{"compound": "NbMoN2", "space_group": "Imm2", "system": "+3% biaxial strain in the (001) plane", "method": "DFT-r2SCAN", "DOS within ~0.2 eV of EF [states/eV per atom]": 0.369, "energy relative to the unstrained structure [meV per atom]": 41.85, "average in-plane stress (tensile positive) [GPa]": 20.42}
{"compound": "vacancy-ordered double perovskite Cs₂SnBr₆", "space_group": "#225", "method": "PBE0@PBE", "theoretical direct gap Eg,dir [eV]": 3.126}
{"compound": "Li₂AuCl₃", "space_group": "#164", "method": "PET-OMAD-S (machine-learned potential)", "mean atomic volume [A^3/atom]": 17.7}
{"compound": "ZrO2", "space_group": "C2/m", "method": "PBE0@PBE", "theoretical band-gap energy [eV]": 7.12, "lab value": "ZrO2 (phase not stated): band gap = 5.8 eV (gate oxide)"}
{"compound": "Gd₂O₂Se", "space_group": "#164", "system": "ε_[0001] = +0.75%, uniaxial", "method": "DFT-PBEsol", "cell length a [Å]": 3.844, "lattice parameter c [Å]": 6.865, "theoretical density [g/cc]": 8.043, "avg. NN distance rNN [Å]": 2.432, "smallest first-neighbour distance of oxygen [Å]": 2.295, "first-shell O bond distance (max.) [Å]": 2.304, "lab value": "unstrained Gd2O2Se (hexagonal La2O3 type, P-3m1): a = 3.873, c = 6.854 Å"}
{"compound": "Zr₈C₃N₅", "space_group": "#8", "method": "PET-OMat-S (machine-learned potential)", "ΔHf [eV atom⁻¹]": -1.52}
{"compound": "Ta3SeI7", "space_group": "P63mc", "method": "PET-MAD-S 1.6+D3(BJ) (machine-learned potential)", "min. optical phonon freq. at Γ (imag. as negative) [cm⁻¹]": 16.30}
{"compound": "BaGaGeH", "space_group": "#156", "system": "+4.5% biaxial strain parallel to (112̄0)", "method": "DFT-PBE", "remark": "doubtful", "avg. NN distance rNN [Å]": 2.195, "smallest first-neighbour distance of gallium [Å]": 1.778, "first-shell Ga bond distance (max.) [Å]": 1.778}
{"compound": "MgAl₂O₄", "space_group": "#160", "method": "HSE06@PBE", "theoretical direct gap Eg,dir [eV]": 6.433}
{"compound": "B20 CoGe", "space_group": "#198", "system": "pressure: 5 GPa", "method": "SevenNet-0 (machine-learned potential)", "min. optical phonon freq. at Γ (imag. as negative) [cm⁻¹]": 107.7}
{"compound": "Ba₃GdRhO₆", "space_group": "#167", "method": "PBE+U", "highest spin moment of any atom [μ_B]": 6.840}
{"compound": "Sn2Ge3Si3", "space_group": "Cm", "system": "+0.5% uniaxial strain along [100]", "method": "vdW-DF2", "theoretical band-gap energy [eV]": 0.00}
{"compound": "PbTiO3", "space_group": "Amm2", "method": "DFT-PBE", "mean atomic volume [A^3/atom]": 13.0, "lab value": "PbTiO3 (P4mm): volume = 12.66 Å³/atom (90 K, diffraction)"}
{"compound": "ordered Sn₀.₅Ge₀.₅O₂", "space_group": "#65", "system": "ε_[001] = +3%, uniaxial", "method": "DFT-PBE", "theoretical band-gap energy [eV]": 0.00}
{"compound": "GaP", "space_group": "P63mc", "system": "on the lattice of InP", "method": "GFN1-xTB (tight binding)", "bulk modulus B [GPa]": 29, "lab value": "unstrained GaP (F-43m): bulk modulus = 88.7 GPa"}
{"compound": "ZrGeSi₂O₈", "space_group": "#82", "method": "rigid-ion Morse (force field)", "mean atomic volume [A^3/atom]": 9.9}
{"compound": "ordered Zr₀.₂₅Ti₁.₇₅N", "space_group": "#8", "method": "GFN1-xTB (tight binding)", "remark": "doubtful: it relaxed to a cell whose proportions differ from the given one's by over 8%", "min. optical phonon freq. at Γ (imag. as negative) [cm⁻¹]": 120.9}
{"compound": "ordered In₀.₂₅Ga₀.₂₅Al₀.₅Sb", "space_group": "#25", "system": "pressure: 2 GPa", "method": "r2SCAN+D4", "conduction-band effective mass [m_e]": 0.15}
{"compound": "ordered Sn₀.₁₂₅Si₀.₈₇₅C", "space_group": "#6", "system": "+0.75% biaxial strain parallel to (001)", "method": "HSE06@PBE", "theoretical band-gap energy [eV]": 2.51}
{"compound": "ordered Si₀.₂₅Ge₀.₇₅", "space_group": "#115", "method": "Tersoff (force field)", "min. optical phonon freq. at Γ (imag. as negative) [cm⁻¹]": 169.1}
{"compound": "wurtzite MgO", "system": "+1.5% biaxial strain parallel to (112̄0)", "method": "SCAN", "energy relative to the unstrained structure [meV per atom]": 2.566, "average in-plane stress (tensile positive) [GPa]": 2.654}
{"compound": "triclinic NiV₂O₆", "system": "ε_[001] = -1%, uniaxial", "method": "DFT-PBEsol", "theoretical band-gap energy [eV]": 0.60}
{"compound": "stannite Cu₂HgSnSe₄", "method": "DFT-PBE", "remark": "doubtful: it includes the strain energy of another functional's geometry", "ΔHf [eV atom⁻¹]": -0.27}
{"compound": "Cs₂LiLaI₆", "space_group": "#225", "method": "SCAN", "remark": "doubtful: it includes the strain energy of another functional's geometry", "ΔHf [eV atom⁻¹]": -1.84}
{"compound": "FeCo2Ni3", "space_group": "C2/m", "system": "at 10 GPa", "method": "DFT (LDA)", "DOS at the Fermi level [states/eV per atom]": 1.195, "spin polarization P close to the Fermi level [%]": -66.06, "highest spin moment of any atom [μ_B]": 2.449}
{"compound": "ordered Ge₀.₂Si₀.₈C", "space_group": "#82", "method": "DFT (LDA)", "hole effective mass mh* harmonically averaged over directions [m_e]": 0.492}
{"compound": "α-CsPbI3", "space_group": "Pm-3m", "method": "GW (G0W0@PBE)", "theoretical direct gap Eg,dir [eV]": 2.167}
{"compound": "Cs₂Co₃O₄", "space_group": "#15", "method": "PBE+U", "ΔHf [eV atom⁻¹]": -1.31}
{"compound": "ordered BaZr₀.₅Ti₀.₅O₃", "space_group": "#123", "system": "sheared by +0.75% between the [001] and [100] axes", "method": "MACE-MPA-0 (machine-learned potential)", "energy relative to the unstrained structure [meV per atom]": 0.227, "shear stress σs [GPa]": 0.680}
{"compound": "Cu₂ZrSb₂", "space_group": "#164", "method": "revPBE", "DOS within ~0.2 eV of EF [states/eV per atom]": 0.375}
{"compound": "ordered In₀.₅Ga₀.₅AlO₃", "space_group": "#8", "method": "DFT-PBEsol", "mean atomic volume [A^3/atom]": 10.8}
{"compound": "HgSO4", "space_group": "Pmn21", "method": "SevenNet-0 (machine-learned potential)", "ΔHf [eV atom⁻¹]": -1.05, "lab value": "formation enthalpy = -704.2 kJ/mol (orthorhombic, 298 K)"}